First-principles data

Compound; Symmetry; System; observed; Theory; Remark; top zone-centre optical mode [cm⁻¹]
ZnO; F-43m; +3% uniaxial strain along [111]; unstrained ZnO (P63mc): highest zone-centre phonon = 551.7 cm⁻¹ (single crystal, 10 K, inelastic neutron scattering); PET-OMat-S (machine-learned potential); without LO-TO splitting; 353
rhombohedral elemental antimony; -; +6.75% [0001]/[11̄00] shear strain; unstrained Sb (rhombohedral beta-antimony, R-3m): highest zone-centre phonon = 150.1 cm⁻¹ (Raman microscopy); PET-OMat-S (machine-learned potential); without LO-TO splitting; 149
intermetallic PdFe₂; Immm; -; -; vdW-DF2; "doubtful: it relaxed to a cell whose proportions differ from the given one's by over 8%; without LO-TO splitting"; 244
hafnium platinum silicide HfPtSi; F4̄3m; -; -; rev-vdW-DF2; without LO-TO splitting; 258
tantalum niobium nitride Ta₂NbN₃; P6̄; -; -; PET-OMAD-S (machine-learned potential); without LO-TO splitting; 698
yttrium scandium gallium nitride YScGaN₃; P3m1; biaxial ε∥ = -2%, (0001) plane; -; PBE; without LO-TO splitting; 621
tetragonal rutile tin(IV) oxide; -; -; highest zone-centre phonon = 782 cm⁻¹ (rutile, single crystal, B2g); r2SCAN; without LO-TO splitting; 763
MgS (magnesium monosulfide); P6₃mc; (0001) biaxial strain, ε∥ = +2%, ε⊥ = 0; unstrained MgS (Fm-3m): highest zone-centre phonon = 240 cm⁻¹ (infrared spectroscopy); PBEsol; without LO-TO splitting; 398
hcp Ir; P63/mmc; +1% biaxial strain in the (0001) plane; -; r2SCAN; without LO-TO splitting; 200
tungsten molybdenum silicide W₂MoSi₆; C222; biaxial ε∥ = +1.5%, (001) plane; -; MACE-MPA-0 (machine-learned potential); without LO-TO splitting; 431
Ag₄GeCS₆; Cm; -; -; r2SCAN; without LO-TO splitting; 936
intermetallic Mn₆IrPt; P6̄m2; -; -; PET-OMat-S (machine-learned potential); without LO-TO splitting; 261
intermetallic ZnZr₂; I4/mmm; lattice fixed to that of AuZr₂; -; SevenNet-0 (machine-learned potential); without LO-TO splitting; 146
hafnium titanium iridium silicide HfTi₂IrSi₄; Pm; -; -; MACE-MPA-0 (machine-learned potential); without LO-TO splitting; 354
rutile (titanium(IV) oxide); -; +5.4% [110]/[001] shear strain; unstrained TiO2 (rutile, P42/mnm): highest zone-centre phonon = 826 cm⁻¹ (B2g, highest Raman-active mode); GFN1-xTB (tight binding); without LO-TO splitting; 674
LaTaO₄ (lanthanum orthotantalate); Pmn2₁; -; LaTaO4 (P21/c): highest zone-centre phonon = 832 cm⁻¹ (polycrystal, 97.5% dense, infrared reflectivity fit); SevenNet-0 (machine-learned potential); without LO-TO splitting; 907